DFT results

We ran r²SCAN+D3(BJ) on TaCl4 (C2/m, #12) and found that its lattice constant a is 11.84 Å, its lattice constant b is 6.760 Å and its lattice constant c is 8.197 Å. Measurements on it find a = 11.898, b = 6.775, c = 8.145 Å (diffraction cell quoted from ICSD 402406, on the paper's own axes).

When CsRbH2BrCl3 (C2, #5) is calculated with PET-OMat-S (machine-learned potential), the shear modulus (Hill average) is 4.79 GPa, the Young's modulus (Hill average) is 12.43 GPa, the highest zone-centre vibration of the computed cell is 1296 cm⁻¹, the energy of mixing from CsRbH2Cl4 and CsRbH2Br4 in the I422 structure is -0.944 meV/atom, the Poisson's ratio (Hill average) is 0.298 and the longitudinal speed of sound in a polycrystal is 2.487 km/s.

We ran HSE on an O-on-P substitution in a sheet of GeP (substitution level 1/18) and found that its theoretical widest gap near the Fermi level is 0.649 eV, its net spin moment of the cell is 1 μB and its largest spin moment on one atom is 0.084 μB.

We ran GGA-PBEsol on Ruddlesden–Popper NaLaTiO4(100) surface (film 5.6 angstroms in thickness) and found that its surface energy is 1.0 J/m2.

We ran HSE on CaMg2PAs (P3m1, #156) and found that its theoretical band gap is 2.0 eV.

When MgCd2Se3(10-10) surface (P-3m1, #164) (film 10.3 angstroms in thickness) is calculated with DFT-LDA, the ionization potential is 5.2 eV.

We ran EV93 on the (101) surface of VPd5Cu4 (P4/mmm) (11.8 Å film) and found that its magnetic moment is 0.1 μB/atom.

When AuAsTe (P2_1/c, #14) is calculated with GGA-PBEsol, the formation energy is 0.0 eV/atom.

We ran SG4 on Zr2Ti3RuN6(010) surface (C2/m, #12) (film 4.6 angstroms in thickness) (remark: doubtful: it includes the strain energy of another functional's geometry) and found that its surface energy is 2.8 J/m2.

We ran HSE on Nb4Ru(001) surface (C2/m, #12) (film 8.5 angstroms in thickness) (remark: doubtful: it includes the strain energy of another functional's geometry) and found that its surface energy is 2.7 J/m2.

When Sc3RhCo2Ge3(010) surface (Amm2, #38) (film 11.0 angstroms in thickness) is calculated with HSE (remark: doubtful: it includes the strain energy of another functional's geometry), the surface energy is 2.2 J/m2.

When a neutral W-on-Se antisite (site 4 of 7) in W3MoSSe7 (Pm) (24-atom cell) is calculated with r²SCAN, the net spin moment of the cell is 2 μB and the largest spin moment on one atom is 1.206 μB.

We ran BEEF-vdW on Nb2IrRh (P4/mmm, #123) and found that its density of states within about 0.4 eV of the Fermi level is 0.868 states/eV per atom.

When AuSnSb2 (Cmmm) is calculated with PET-OMat-S (machine-learned potential), the volume is 27 Å³/atom.

We ran PET-OMat-S+D3(BJ) (machine-learned potential) on Sc substituting for Sn in Cu2ZnSnSe4 (I-42m) (1 in 4) and found that its substitution energy is -2.4 eV.

When a Si-on-C substitution (next to 6 Nb) in Nb3WAl2C2 (P3m1, #156) (substitution level 1/8) is calculated with HSE, the substitution energy is 3.7 eV.